First-principles data

GW (G0W0@PBEsol) gives W$_{2}$Mo$_{2}$STe$_{7}$ (Pm, No. 6) a calculated band-gap energy of 0.91 eV. PBE+U gives Gd$_{2}$Zr$_{2}$Co$_{4}$Ge$_{7}$ (I4/mmm, No. 139) a volume per atom of 16.4 Å^3/atom. GGA-PBE predicts that MnFePt (Fmm2, No. 42) (at the lattice parameters of MnFeNi) has a calculated band-gap energy of 0.00 eV. TPSS gives In$_{2}$Al$_{2}$Sb$_{3}$As (R3m, No. 160) a calculated band-gap energy of 0.00 eV. TPSS predicts that NiZnGa2 (P-3m1) (remark: doubtful: it includes the strain energy of another functional's geometry) has a formation energy of -0.13 eV per atom. MS2 predicts that Ga$_{2}$CS (R3m, No. 160) (-2% uniaxial strain parallel to [0001]) has a volume per atom of 16.2 Å^3/atom. MACE-MPA-0 (machine-learned potential) gives BiVN$_{2}$F$_{2}$ (Cmmm, No. 65) (shear strain of +2.25% between the [001] and [100] directions) an energy difference ΔE with respect to the unstrained lattice of 1.493 meV per atom and a shear stress component of 1.464 GPa. GGA-PBEsol predicts that MnSnSe3 (R3) (spins ferromagnetic) has a magnetization M of 0.70 Bohr magnetons per atom. WC predicts that heazlewoodite (trinickel disulfide) has a volume per atom of 12.9 Å^3/atom. In the lab, Ni3S2 (R32) shows a volume of 13.60 Å³/atom (diffraction). PBE+D3(BJ) gives demicheleite-(I) (bismuth sulfide iodide) (Pnma, No. 62) (+1.5% uniaxial strain parallel to [010]) a maximum first-shell I–neighbour separation r$_{max}$ of 3.221 Å and a ⟨ε$_{⊥}$⟩ of -0.636 %. GGA-PBEsol gives layered hexagonal aluminum nitride (P6$_{3}$/mmc, No. 194) (initial structure: P63/mmc) a volume per atom of 9.8 Å^3/atom. When AlN (P63mc) is measured, the volume is 10.43 Å³/atom (diffraction). GGA-PBEsol gives SiO2 (P1) (-2.4% biaxial strain in the (001) plane) an energy difference ΔE with respect to the unstrained lattice of 5.362 meV per atom and a mean in-plane normal stress in the tension-positive convention of -1.741 GPa.